{"formula": "CaLaIrGa", "sg": "Amm2, no. 38", "xc": "GGA-PBEsol", "incompressibility [GPa]": 64}
{"formula": "Cd3ZnS3Te", "sg": "P3m1, no. 156", "case": "(0001) biaxial strain, ε = +3%", "xc": "r2SCAN+D4", "cell volume per atom [Å³/atom]": 26.7}
{"formula": "Cu3Au-type TiPt3", "xc": "GGA-PBEsol", "lowest zone-centre optic mode frequency (negative when imaginary) [1/cm]": 105.2}
{"formula": "ScInN2", "sg": "C2/m", "case": "-1.2% uniaxial strain along [001]", "xc": "r²SCAN", "longest N–neighbour distance in the first coordination sphere [Å]": 2.332, "average transverse strain [%]": 0.292}
{"formula": "Ba6SeSTe4", "sg": "C2/m, no. 12", "xc": "HSE", "calculated band gap [eV]": 2.36}
{"formula": "ScAlN2", "sg": "P3m1, no. 156", "case": "(11-20) biaxial strain, ε = -1%", "xc": "GGA-PBEsol", "cell volume per atom [Å³/atom]": 12.1}
{"formula": "CaCuZn", "sg": "Imma, no. 74", "xc": "PET-OMAD-S (machine-learned potential)", "cell volume per atom [Å³/atom]": 17.8}
{"formula": "NbAu2Ag", "sg": "P4/mmm, no. 123", "xc": "HSE", "E_f [eV atom⁻¹]": -0.08}
{"formula": "In2B2NSb3", "sg": "P3m1, no. 156", "xc": "HSEsol", "cell volume per atom [Å³/atom]": 20.6}
{"formula": "TiIrCoAl", "sg": "F-43m", "case": "at 12 GPa", "xc": "WC", "avg. Fermi velocity vF [10⁵ m/s]": 3.283, "maximum spin magnetic moment on a single atom [μ_B]": 0.866}
{"formula": "CaFe2Si2", "sg": "I4/mmm, no. 139", "case": "ε = +2% along [100], all other strain components zero", "xc": "GGA-PBEsol", "remark": "without LO-TO splitting", "maximum zone-center phonon frequency (no LO-TO splitting) [1/cm]": 413}
{"formula": "Ti2Ag", "sg": "I4/mmm, no. 139", "xc": "WC", "lowest zone-centre optic mode frequency (negative when imaginary) [1/cm]": 135.0}
{"formula": "MgHg2S3", "sg": "Cmc2_1, no. 36", "xc": "GGA-PBEsol", "remark": "doubtful", "static relative permittivity": 13.7}
{"formula": "TaW2MoSi8", "sg": "Cmmm, no. 65", "xc": "PET-OMat-S (machine-learned potential)", "cell volume per atom [Å³/atom]": 13.9}
{"formula": "LaCuAl", "sg": "P-62m, no. 189", "xc": "vdW-DF-cx", "remark": "doubtful: it includes the strain energy of another functional's geometry", "E_f [eV atom⁻¹]": -0.34}
{"formula": "Cu2GeSe3 (copper germanium selenide)", "sg": "P31m, no. 157", "measured": "Cu2GeSe3 (Cc): volume 21.48 Å³/atom (293 K, diffraction)", "xc": "SOGGA", "cell volume per atom [Å³/atom]": 21.1}